Calculated properties

Y3GeTe2 (space group #12) by r²SCAN+SOC -> average DOS within approximately ±0.4 eV of the Fermi level 0.332 states/eV per atom
La6Te4SO (space group #12) by DFT-r2SCAN (remark: without LO-TO splitting) -> maximum zone-center phonon frequency (no LO-TO splitting) 254 1/cm
SnIn2ZnO6 (space group #146) by DFT-PBEsol -> elastic stiffness constant C13 101.4 GPa, elastic stiffness constant C33 206.6 GPa, elastic stiffness constant C44 49.31 GPa, Poisson's ratio (Voigt–Reuss–Hill average) 0.339, longitudinal sound velocity v_l (polycrystalline) 5.789 km s⁻¹, transverse elastic wave velocity in the polycrystal 2.860 km s⁻¹
PbCd4S4Se (space group #160) by DFT-r2SCAN -> mass per unit volume 5.188 g cm⁻³, average distance from each atom to its closest neighbor 2.592 Å, cell parameter a 4.194 Å, c-axis length 54.45 Å, mean distance d_avg of the 4 nearest atoms from the Pb site 2.914 Å
CoTi2H2 (space group #139) by DFT-r2SCAN -> E_form -0.45 eV/atom
CsLi2Cl3 (space group #71) by DFT-PBEsol -> calculated energy band gap 5.33 eV
Y2CoGe (space group Amm2) by DFT-r2SCAN -> average DOS within approximately ±0.2 eV of the Fermi level 0.937 states/eV per atom, mean Fermi velocity ⟨v_F⟩ 2.382 10⁵ m/s
Zn5MgO6 (space group #164), +1% uniaxial strain parallel to [0001] by mBEEF -> volume per atom 9.9 A^3/atom
HP-bismuth oxide (space group #159), under biaxial strain of -1.6% in the (0001) plane by DFT-r2SCAN -> lowest zone-centre optic mode frequency (negative when imaginary) 29.46 1/cm, one-third of the trace of the high-frequency dielectric tensor 6.608, polarization-averaged long-wavelength refractive index 2.571, birefringence Δn (n_e − n_o) 0.020; vs lab value: unstrained Bi2O3 (P21/c): refractive index = 2.45 (at 589 nm)
V2WTaS8 (space group #25), under biaxial strain of +1.6% in the (010) plane by HSE06+D3(BJ) -> volume per atom 17.5 A^3/atom
ditantalum silicide (space group #164) by DFT-r2SCAN -> volume per atom 17.5 A^3/atom
NiPtFe (space group #107) by DFT-PBEsol (remark: without LO-TO splitting) -> maximum zone-center phonon frequency (no LO-TO splitting) 285 1/cm
PtRu2Nb (space group #123) by MS-PBEl -> volume per atom 14.6 A^3/atom
carbon dioxide (space group #5), under biaxial strain of -1% in the (001) plane by DFT-r2SCAN (remark: without LO-TO splitting) -> maximum zone-center phonon frequency (no LO-TO splitting) 1330 1/cm; vs lab value: CO2 (alpha-CO2 (cubic), Pa-3): highest zone-centre phonon = 2344 cm⁻¹ (film, 65 K, infrared transmission spectroscopy)
SnMgCa (space group #129) by SCAN -> calculated energy band gap 0.00 eV
Sr2OI2 (space group #72), under biaxial strain of +1% in the (100) plane by r²SCAN+D4 (remark: without LO-TO splitting) -> maximum zone-center phonon frequency (no LO-TO splitting) 448 1/cm
ZrSn2F8 (space group #12) by DFT-HSE06 -> calculated energy band gap 4.96 eV
PbCdGeO4 (space group #26) by DFT-HSE06 -> volume per atom 13.9 A^3/atom
B1 calcium oxide, uniaxial [110] strain of +1.6%, laterally clamped by DFT-PBEsol -> calculated energy band gap 3.49 eV; vs lab value: unstrained CaO (Fm-3m): band gap = 7.03 eV
RbLi2Sb (space group R-3m) by DFT-r2SCAN -> CBM effective mass 0.24 m₀
In4NAs3 (space group Pmm2), on the lattice of In4NP3 by DFT-r2SCAN (remark: without LO-TO splitting) -> maximum zone-center phonon frequency (no LO-TO splitting) 520 1/cm
ordered In0.8Al0.2P (space group #160), in the unit cell of In4AlAs5 by DFT-r2SCAN -> average distance from each atom to its closest neighbor 2.578 Å, mean distance d_avg of the 4 nearest atoms from the P site 2.609 Å
Bi2Sc4AsTe (space group #65) by DFT-PBEsol -> volume per atom 24.2 A^3/atom
Ta2WRh (space group Fm-3m) by DFT-HSE06 -> lowest zone-centre optic mode frequency (negative when imaginary) 147.4 1/cm